Simulation summary

| compound | space group | system | functional | remark | calculated lowest direct band-gap energy E_dir [eV] | observed |
|---|---|---|---|---|---|---|
| HInO2 | Pmn21 | (100) surface, 13.3 Å film | r²SCAN+rVV10 | - | 2.271 | HInO2 (Pmn21): optical gap 3.7 eV (at an unstated temperature, by diffuse reflectance, on a powder) |
| HfSnO4 | P21/m | (010) surface, 5.2 Å film | PBE0@PBE | - | 3.940 | - |
| chalcopyrite TlCuSe₂ (110) surface | - | film 6.2 angstroms in thickness | revPBE | - | 0.287 | - |
| BiSbTe3 | R3m | sheet, 2 layers | PBE0@PBE | - | 1.173 | - |
| Bi₂Te₂Se | R-3m | - | PBE+D3(BJ) | doubtful: the gap is so narrow that the bands may be crossed or inverted | 0.015 | band gap 0.3 eV (kawazulite, rhombohedral tetradymite-type, single crystal, 295 K, infrared reflectance with Kramers-Kronig analysis) |
| PtSSe | P2₁/m | - | DFT (LDA) | doubtful: the gap is so narrow that the bands may be crossed or inverted | 0.435 | - |
| CdMgSe₂ | Pmn2₁ | - | DFT-PBEsol | - | 1.348 | - |
| layered hexagonal AlN (11-20) surface | - | film 6.6 angstroms in thickness | DFT-PBEsol | - | 2.092 | AlN (F-43m): smallest direct gap 5.93 eV (film, spectroscopic ellipsometry) |
| 2H-WTe₂ | P6₃/mmc | two-dimensional (2D) nanosheet, 2 layers thick | LDA (VWN) | - | 1.063 | - |
| thortveitite-type Mg₂As₂O₇ (110) surface | - | film 10.2 angstroms in thickness | r²SCAN+rVV10 | - | 4.174 | - |
| SiS₂ | P2₁/c | - | PBE+D3(BJ) | - | 3.107 | - |
| Na₂TeO₃ (100) surface | Pma2 | film 21.2 angstroms in thickness | HSE06@PBE | - | 4.455 | - |
| CdPb₂S₂Se | P-3m1 | - | DFT (LDA) | - | 0.726 | - |
| Mo₂SeS₃ | Cm | two-dimensional (2D) nanosheet, 1 monolayer | GLLB-SC | - | 2.336 | - |
| ZrTiS4 | P21/m | (010) surface, 7.3 Å film | DFT-HSE06 | - | 1.900 | - |
| chalcopyrite GaAgS₂ | I-42d | - | HSE06@PBE | - | 1.930 | band gap 2.68 eV (chalcopyrite) |
| HfZrO4 | Pmmn | (100) surface, 3.6 Å film | HSE06@PBE | - | 5.567 | - |
| YAuS₂ | P3m1 | - | DFT-r2SCAN | - | 0.285 | - |
| pyrite-type CdSe2 | Pa-3 | (001) surface, 13.5 Å film | DFT-PBE | - | 0.862 | - |
| 1T-HfSe₂ | P-3m1 | two-dimensional (2D) nanosheet, 3 layers thick | DFT-PBEsol | - | 1.397 | bulk HfSe2 (1T, P-3m1): smallest direct gap 2.02 eV (reflectivity) |
| AlGaInAs₃ (11-20) surface | P3m1 | film 6.1 angstroms in thickness | HSE06@PBE | - | 1.218 | - |
| CdSnSSe | R3m | two-dimensional (2D) nanosheet, 2 layers thick | HSE06@PBE | - | 1.436 | - |
| Mg2SiSe6S | R3 | sheet, 1 layer | DFT-HSE06 | - | 1.703 | - |
| ZrO₂ | - | (001)-oriented slab, thickness t ≈ 8 Å | DFT-HSE06 | - | 5.519 | - |
| HgSe | P3₂21 | - | SCAN | - | 1.190 | HgSe (F-43m): band gap 0.0 eV (zero-gap material) |
| Al₂CS | R3m | - | DFT-PBEsol | - | 1.676 | - |
| Ge₂N₂O | - | (110)-oriented slab, thickness ~9 Å, Sb replacing the outermost N atoms | HSEsol | - | 1.685 | - |
| Ge₂Sc₂Se₅ | P-3m1 | two-dimensional (2D) nanosheet, 1 monolayer | DFT (LDA) | - | 0.809 | - |
| Si₂CN₄ (100) surface | Aea2 | film 13.8 angstroms in thickness | HSE06@PBE | - | 5.155 | - |
| SnO | Pmn2₁ | two-dimensional (2D) nanosheet, 1 monolayer | rVV10 | - | 2.867 | bulk SnO (P4/nmm): smallest direct gap 2.27 eV |
| MgLiP | P-62m | (10-10) surface, 5.7 Å film | HSE06@PBE | - | 1.065 | - |
| Bi₃SbTe₆ | Pm | two-dimensional (2D) nanosheet, 2 layers thick | DFT (LDA) | - | 0.578 | - |